{"compound": "ordered GaP0.5As0.5", "space_group": "P1", "system": "neutral arsenic on the phosphorus site (site 2 of 4), supercell size: 32 atoms", "measured": "undoped GaP0.5As0.5 (alloy, F-43m): band gap 2.0 eV (300 K)", "method": "HSE06", "calculated widest band gap in the vicinity of the Fermi level [eV]": 1.992, "calculated energy of the lowest unoccupied state relative to the highest occupied state [eV]": 1.992}
{"compound": "NbCrBa2O6", "space_group": "Fm-3m", "method": "rSCAN", "remark": "not the ground state", "mean atomic volume [Å³ per atom]": 13}
{"compound": "ordered In0.2Ga0.2Al0.6P(11-20) surface", "space_group": "R3m", "system": "slab thickness = 5.9 Å", "method": "GGA-PBEsol", "IP [eV]": 5.6}
{"compound": "MnFeB2", "space_group": "I41md", "method": "r²SCAN", "D(E) averaged from about 0.4 eV below to about 0.4 eV above EF [states/eV per atom]": 0.383, "spin polarisation in the vicinity of the Fermi level [%]": -26.29, "maximum atom-resolved spin moment [μ_B]": 2.329}
{"compound": "Eu2CN2Cl2(100) surface", "space_group": "C2/m", "system": "slab thickness = 4.7 Å", "method": "HSE12", "remark": "doubtful: it includes the strain energy of another functional's geometry", "surface energy γ [J m-2]": 0.6}
{"compound": "CdCs2GeTe4(100) surface", "space_group": "I-42m", "system": "slab thickness = 18.0 Å", "method": "GGA-PBEsol", "IP [eV]": 5.0}
{"compound": "WC-type HfS", "method": "GGA-PBEsol", "heat of formation [eV atom⁻¹]": -1.7}
{"compound": "MnCsO6At", "space_group": "P312", "system": "neutral cesium self-interstitial, relative to the pure elements, supercell of 27 atoms", "method": "r²SCAN", "defect formation enthalpy ΔHf [eV]": -2.5}
{"compound": "Zn2MgO3(010) surface", "space_group": "Cc", "system": "slab thickness = 9.6 Å", "method": "HSE06", "mean nearest-neighbour distance [Å]": 1.924, "height difference between the highest and lowest nuclei in the film [Å]": 8.038, "shortest interatomic distance [Å]": 1.849}
{"compound": "Nb5Ta8(100) surface", "space_group": "P-1", "system": "slab thickness = 15.7 Å", "method": "HSE06", "work function [eV]": 4.1}
{"compound": "Zn2CuBa(11-20) surface", "space_group": "R3m", "system": "slab thickness = 6.5 Å", "method": "r²SCAN", "work function [eV]": 2.1}
{"compound": "Nb2SrBa3O9", "space_group": "P-3m1", "method": "B3PW91", "calculated widest band gap in the vicinity of the Fermi level [eV]": 4.882, "calculated energy of the lowest unoccupied state relative to the highest occupied state [eV]": 4.882}
{"compound": "Sc3As2Te", "space_group": "I4/mmm", "system": "neutral tellurium on the arsenic site, supercell size: 30 atoms", "method": "r²SCAN", "D(E) averaged from about 0.4 eV below to about 0.4 eV above EF [states/eV per atom]": 0.382}
{"compound": "Co3FeSc2", "system": "slab model of the (10-10) surface, film thickness ~8 Å, plane indexed on the ordered lattice", "method": "HSE06", "D(E) averaged from about 0.2 eV below to about 0.2 eV above EF [states/eV per atom]": 0.317, "spin polarisation in the vicinity of the Fermi level [%]": 21.19, "maximum atom-resolved spin moment [μ_B]": 2.983}
{"compound": "CoPtO2", "space_group": "R-3m", "method": "HSE06", "D(E) averaged from about 0.4 eV below to about 0.4 eV above EF [states/eV per atom]": 0.082}
{"compound": "PtZrSi", "space_group": "Pnma", "system": "indium-on-silicon substitution, 1 out of 8", "method": "r²SCAN", "substitution energy E_sub [eV]": 2.1}
{"compound": "ordered Si0.25Ge8.75C", "space_group": "R3m", "method": "r2SCAN+SOC", "D(E) averaged from about 0.4 eV below to about 0.4 eV above EF [states/eV per atom]": 0.069}
{"compound": "GaRhLa", "space_group": "P63/mmc", "method": "GGA-PBEsol", "D(E) averaged from about 0.4 eV below to about 0.4 eV above EF [states/eV per atom]": 0.728}
{"compound": "V3C", "system": "slab model of the (100) surface, ≈8 Å thick, V → W substitution at the outermost V sites", "method": "GGA-PBEsol", "calculated E_gap [eV]": 0.0}
{"compound": "SrMg2P2O8", "space_group": "P-3", "system": "(10-11) surface, 7.8 Å film", "method": "HSE12s", "calculated min. direct gap [eV]": 6.296}
{"compound": "PbCl2-type SnCl2", "measured": "a = 7.793, b = 4.43, c = 9.207 Å (diffraction, on the paper's own axes)", "method": "r2SCAN+rVV10", "lattice parameter a [Å]": 7.801, "lattice constant b [Å]": 4.326, "lattice constant c [Å]": 9.266}
{"compound": "Sn4Cu4Pd3Ni5", "space_group": "Pmmm", "method": "optB86b-vdW", "D(E) averaged from about 0.4 eV below to about 0.4 eV above EF [states/eV per atom]": 0.538}
{"compound": "In4CuPd", "space_group": "I422", "method": "TM", "D(E) averaged from about 0.4 eV below to about 0.4 eV above EF [states/eV per atom]": 0.383}
{"compound": "Ti3Ge", "space_group": "Cmcm", "system": "(110) surface, 10.0 Å film", "method": "r²SCAN", "work function [eV]": 3.5}
{"compound": "Zn4SeTe3", "space_group": "P-43m", "system": "Sb substituting for Zn, 1 in 16", "method": "HSE12", "remark": "doubtful: the step to a band edge, which was taken from another method's bands, may not hold here", "calculated widest band gap in the vicinity of the Fermi level [eV]": 1.135}
{"compound": "AlAg2(001) surface", "space_group": "P4/nmm", "system": "slab thickness = 12.0 Å", "method": "r²SCAN", "mean nearest-neighbour distance [Å]": 2.852, "height difference between the highest and lowest nuclei in the film [Å]": 10.37, "shortest interatomic distance [Å]": 2.849}
{"compound": "Cu2BaSb2Se6", "space_group": "P-1", "system": "arsenic-on-selenium substitution (next to 1 Cu and 2 Sb), 1 out of 18", "method": "HSE06", "remark": "doubtful: it includes the strain energy of another functional's geometry", "substitution energy E_sub [eV]": 1.7}
{"compound": "YPt2Al", "space_group": "P63/mmc", "method": "GAM", "remark": "doubtful: it includes the strain energy of another functional's geometry", "heat of formation [eV atom⁻¹]": -0.8}
{"compound": "InIrO4", "space_group": "P21/c", "method": "MS-PBEl", "D(E) averaged from about 0.4 eV below to about 0.4 eV above EF [states/eV per atom]": 0.505}
{"compound": "Zn2MgSr5", "space_group": "Fmmm", "system": "neutral magnesium on the zinc site, relative to the pure elements, supercell of 32 atoms", "method": "LDA", "remark": "doubtful: it includes the strain energy of another functional's geometry", "defect formation enthalpy ΔHf [eV]": 0.2}
{"compound": "Al3Rh2Ru", "space_group": "P4/mmm", "method": "r²SCAN", "lattice parameter a [Å]": 2.980, "lattice constant c [Å]": 8.920}
{"compound": "SnTaZr2Se8", "system": "neutral selenium vacancy (site 4 of 8) in a sheet, supercell size: 36 atoms", "method": "r²SCAN", "height difference Δz between the highest and lowest atoms [Å]": 3.452, "mean radial displacement of the defect's first coordination shell (positive outward) [Å]": 0.409, "largest host-atom relaxation distance [Å]": 0.471}